B3LYP gives CdZn3S4 [P-4m2] a computed minimum vertical band gap of 3.151 eV. In the lab, Cd0.25Zn0.75S (alloy, P63mc) shows a band gap of 3.2 eV (film, optical absorption).

HSE gives monoclinic ordered Cd₀.₅Zn₀.₅Se₀.₇₅Te₀.₂₅ [C2, #5] a computed minimum vertical band gap of 1.706 eV and an orientationally averaged effective hole mass (harmonic average) of 0.286 mₑ.

DD-PBE0 predicts that orthorhombic InGa₂P₂Sb [Imm2, #44] (uniaxial strain ε = -1.5% along [010]) has a computed minimum vertical band gap of 0.586 eV.

DFT-LDA predicts that cubic NaYRuH₆ [F4̄3m, #216] has a computed minimum vertical band gap of 2.447 eV.

GGA-PBEsol predicts that trigonal TiSn₂O₆ [P3̄1m, #162] (lattice parameters set to ZrSn₂O₆ values) has a computed minimum vertical band gap of 2.249 eV.

r²SCAN gives Ga4NPAs2 [I-4] a computed minimum vertical band gap of 0.818 eV.

DSH gives monoclinic Sc₂Te₂Se [Cc, #9] a computed minimum vertical band gap of 1.542 eV.

evGW@r2SCAN predicts that GaAl2Sb3 [I-4m2] (at 1 GPa) (remark: doubtful: the pseudopotential, basis or grid may have caused an error) has a computed minimum vertical band gap of 1.563 eV.

r2SCAN+rVV10 predicts that rhombohedral ordered In₀.₆₂₅Al₀.₃₇₅As [R3m, #160] has a computed minimum vertical band gap of 0.609 eV.

HSE06+D3(BJ) gives rhombohedral PtSSe [R3̄m, #166] ([11̄00]–[0001] shear strain: +1.8%) a computed minimum vertical band gap of 1.263 eV, a strain energy of 0.354 meV atom⁻¹ and a shear component of the stress tensor of 0.310 GPa.

GGA-PBEsol gives tetragonal Na₂CaMgAs₂ [P4̄m2, #115] a computed minimum vertical band gap of 1.045 eV.

DD-RSH-CAM+SOC predicts that LiScPb2O6 [R3] (+1.6% uniaxial strain along [11-20], other dimensions held) has a computed minimum vertical band gap of 2.760 eV.